{"formula": "CuCdAsBr", "case": "neutral vacant Cu site (Va_Cu) in a sheet, 36-atom cell", "xc": "PBEsol", "density of states within about 0.4 eV of the Fermi level [states/eV per atom]": 0.244}
{"formula": "tantalum metal (110) surface", "sg": "#229", "case": "11.7 Å film", "xc": "PBE", "calculated band gap [eV]": 0.00, "experiment": "bulk Ta (Im-3m): band gap = 0 eV (a metal, no gap)"}
{"formula": "GeSiO4 (110) surface", "sg": "#109", "case": "6.5 Å film", "xc": "LDA", "remark": "doubtful: it includes the strain energy of another functional's geometry", "surface energy [J/m²]": 1.45}
{"formula": "GaAl5PSb2As3", "sg": "Pm", "xc": "PBE", "density [g/cm³]": 3.871, "mean distance to the nearest neighbour [Å]": 2.495, "lattice constant a [Å]": 7.177, "lattice constant b [Å]": 4.144, "lattice constant c [Å]": 10.15, "β of the conventional cell [°]": 90.05}
{"formula": "Ba2LaNbO6 (010) surface", "sg": "#12", "case": "12.1 Å film", "xc": "PBE", "electron affinity [eV]": 1.75}
{"formula": "TlGaSeTe", "sg": "#187", "case": "Sb substituting for Te (Sb_Te), 1 in 8", "xc": "r²SCAN+rVV10+SOC", "remark": "doubtful: it includes the strain energy of another functional's geometry", "substitution energy [eV]": 1.22}
{"formula": "Nb3N5 (001) surface", "sg": "#63", "case": "5.2 Å film", "xc": "PBE", "electron affinity [eV]": 4.89}
{"formula": "Ni2HgSi (110) surface", "sg": "#123", "case": "4.0 Å film", "xc": "SevenNet-l3i5 (machine-learned potential)", "surface energy [J/m²]": 0.79}
{"formula": "AlIn5N2As3Sb", "sg": "#1", "xc": "PBE", "formation energy [eV per atom]": -0.04}
{"formula": "GaAl3N4", "sg": "#156", "case": "Si substituting for Ga (Si_Ga), 1 in 4", "xc": "PBEsol", "substitution energy [eV]": 0.78}
{"formula": "SrSi2", "sg": "Fddd", "xc": "PBEsol", "volume [Å³ per atom]": 22.2, "experiment": "SrSi2 (P4132): volume = 23.26 Å³/atom (diffraction)"}
{"formula": "TiPdSi2", "sg": "P21/m", "case": "(010) surface, 7.0 Å film", "xc": "PBEsol", "work function [eV]": 4.55}
{"formula": "PdNb2S6", "case": "neutral vacant Nb site (Va_Nb) in a sheet, 27-atom cell, from the pure elements", "xc": "PBEsol", "formation energy [eV]": 6.27}
{"formula": "AgCuIn4", "sg": "#97", "xc": "PBEsol", "bulk modulus [GPa]": 74}
{"formula": "hexagonal niobium diboride", "xc": "r2SCAN", "lattice constant a [Å]": 3.101, "lattice constant c [Å]": 3.325, "density [g/cm³]": 6.866, "mean distance to the nearest neighbour [Å]": 2.008, "shortest distance between two atoms [Å]": 1.791, "experiment": "a = 3.09, c = 3.3 Å (hexagonal), density = 6.97 g/cm³ (hexagonal)"}
{"formula": "calcium fluoride", "sg": "#225", "case": "Se substituting for F (Se_F), 1 in 16", "xc": "r2SCAN", "net spin moment of the cell [μB]": 1, "largest spin moment on one atom [μB]": 0.483}
{"formula": "PdTaNbS6", "sg": "#8", "case": "nanosheet, 1 layer", "xc": "PBE+D3(BJ)", "cleavage energy [J/m²]": 0.52}
{"formula": "Sc2InN3", "sg": "#123", "xc": "r2SCAN", "lattice constant a [Å]": 3.214, "lattice constant c [Å]": 13.74, "density [g/cm³]": 5.775, "mean distance to the nearest neighbour [Å]": 2.249, "mean distance from Sc to its 6 nearest neighbours [Å]": 2.271}
{"formula": "w-boron nitride (11-20) surface", "case": "8.9 Å film", "xc": "SevenNet-l3i5 (machine-learned potential)", "surface energy [J/m²]": 2.05}
{"formula": "δ′-niobium mononitride (10-10) surface", "case": "5.2 Å film", "xc": "PBE", "mean distance to the nearest neighbour [Å]": 2.132, "distance between the film's outermost nuclei [Å]": 3.785, "shortest distance between two atoms [Å]": 2.116}
{"formula": "MgLuYAl", "sg": "F-43m", "case": "(110) surface, 5.1 Å film", "xc": "PBE", "work function [eV]": 3.72}
{"formula": "Zr3WRu2Si3", "sg": "Amm2", "xc": "PBE", "volume [Å³ per atom]": 16.3}
{"formula": "Sr3AlN3 (0001) surface", "sg": "#176", "case": "8.0 Å film", "xc": "PBEsol", "surface energy [J/m²]": 0.58}
{"formula": "CdZnSe2", "sg": "R3m", "case": "(11-20) surface, 4.1 Å film", "xc": "PET-OMat-S (machine-learned potential)", "surface energy [J/m²]": 0.20}